Computed values

ReNbS4 [R3m] | rev-vdW-DF2 | cell volume per atom: 18 Å³/atom
InGa3P2As2 [P3m1] | PBEsol+D3 | cell volume per atom: 23 Å³/atom
Hf3S2Se2Te2 [P3m1, #156] | rev-vdW-DF2 | cell volume per atom: 26 Å³/atom
MoNb5Si2 [P-4m2, #115] | PET-OMat-S (machine-learned potential) | cell volume per atom: 16 Å³/atom
PtNa2S2 [Immm, #71], [010] axis strained uniaxially by -0.8% | PET-OMAD-S+D3(BJ) (machine-learned potential) | cell volume per atom: 18 Å³/atom
Al3Co2W3 [P-62m, #189], ε_biax = +2.4% in the (11-20) plane | EAM (force field) (remark: doubtful: the cells may differ in a second way, such as a distortion that only some of them made, so their differences needn't come from the stated change) | cell volume per atom: 16 Å³/atom
AgAlO2 [P63/mmc] | DFT (r2SCAN) | cell volume per atom: 11 Å³/atom [experiment: volume = 11.09 Å³/atom (diffraction)]
C5FeO5 [C2/c], at 1.5 GPa | PET-OMAD-S+D3(BJ) (machine-learned potential) | cell volume per atom: 14 Å³/atom [experiment: C5FeO5 (C2/c) at ambient pressure: volume = 16.01 Å³/atom (diffraction)]
Ti2FeIrCo2Al2 [P-4m2] | SevenNet-l3i5 (machine-learned potential) | cell volume per atom: 13 Å³/atom
AlLaBaS4 [P2_1/m, #11] | DFT (PBEsol) | cell volume per atom: 25 Å³/atom
KHfTe2 [R3m] | DFT (PBEsol) | cell volume per atom: 30 Å³/atom
MoS3 [Imma] | DFT (LDA) | cell volume per atom: 18 Å³/atom
C6H8N10O10 [P-1, #2], ε_biax = +0.5% in the (001) plane | HSE06+D3 | cell volume per atom: 10 Å³/atom [experiment: unstrained C6H8N10O10 (P-1): volume = 10.11 Å³/atom (173 K, diffraction)]
Mo2CAs [Pmm2] | MACE-MPA-0 (machine-learned potential) (remark: doubtful: it relaxed to a cell whose proportions differ from the given one's by over 8%) | cell volume per atom: 13 Å³/atom
dicyanogen [Pbca, #61], ε_biax = +1% in the (001) plane | r²SCAN+D3(BJ) | cell volume per atom: 16 Å³/atom
dichromium nitride [P4_2/mnm, #136] | hybrid DFT (HSE06) | cell volume per atom: 9 Å³/atom [experiment: Cr2N (P-31m): volume = 9.97 Å³/atom (diffraction)]
PtMn5 [Pmmm, #47] | SevenNet-l3i5 (machine-learned potential) | cell volume per atom: 12 Å³/atom
Cu2BeGeS4 [I-4, #82] | DFT (r2SCAN) | cell volume per atom: 17 Å³/atom
MoSi3C4 [Pmm2, #25], Pmm2 ordering | GFN1-xTB (tight binding) | cell volume per atom: 12 Å³/atom
InAg2SbSe4 [C2, #5] | hybrid DFT (HSE06) | cell volume per atom: 30 Å³/atom
C14H14N4S6 [P-1, #2] | r²SCAN+D3(BJ) | cell volume per atom: 11 Å³/atom
Ni8PtFeMn2 [Cm, #8] | PET-OMat-S (machine-learned potential) | cell volume per atom: 12 Å³/atom
Pt2Ge3 [P63/mmc] | rSCAN | cell volume per atom: 18 Å³/atom
L11 CuPt | EAM (force field) | cell volume per atom: 13 Å³/atom